Calculations on HfGeSi2Te8 in #156 with r²SCAN yield a V/N of 66.1 A^3/atom.
Calculations on LiHg in #166 with GGA-PBE yield a density of states within about 0.2 eV of the Fermi energy of 0.318 states/eV per atom.
Calculations on In4AlSb5 in #8 with PET-OMAD-S (machine-learned potential) yield a Hill shear modulus of 20.54 GPa and a VRH Young's modulus of 52.73 GPa.
Calculations on InAlP2 in #156 with r²SCAN yield a K0 of 78 GPa.
Calculations on SiGe in #194 with rSCAN yield a density of states within about 0.2 eV of the Fermi energy of 0.342 states/eV per atom, an avg. Fermi velocity vF of 11.58 10⁵ m/s and a relative energy vs. the R-3m polymorph of 460.2 meV atom⁻¹.
With RPBE, we obtain for ZnTiSn in #194 a density of states within about 0.2 eV of the Fermi energy of 0.721 states/eV per atom, an electron spin polarization in an energy window around EF of 37.95 % and a largest local spin magnetic moment μ_spin of 0.849 μ_B.
Experiment gives InN (F-43m) a highest zone-centre phonon of 457 cm⁻¹ (film, Raman scattering). With GGA-PBEsol, we obtain for rock-salt InN in #225 (remark: without LO-TO splitting) a highest phonon wavenumber at q = 0 (without LO–TO splitting) of 277 1/cm.
Calculations on PtCu in #99 ([100] axis strained uniaxially by -1.5%) with MEAM (force field) yield a strain energy per atom of 1.487 meV atom⁻¹ and a uniaxial stress (+ tensile, − compressive) of -2.419 GPa.
Calculations on TaNb4VN6 in #123 with MACE-MPA-0 (machine-learned potential) yield a V/N of 10.7 A^3/atom.
Calculations on Mn2PtGa in #47 with GGA-PBEsol yield a V/N of 13.5 A^3/atom.
With rev-vdW-DF2, we obtain for PbGeSe3 in #160 (at the lattice parameters of PbSiSe3) an average distance from each atom to its closest neighbor of 2.673 Å and an avg. NN distance at the Ge site (6 neighbors) of 2.603 Å.
With revPBE+SOC, we obtain for a sheet of MoS2 a calculated band gap Eg of 1.54 eV.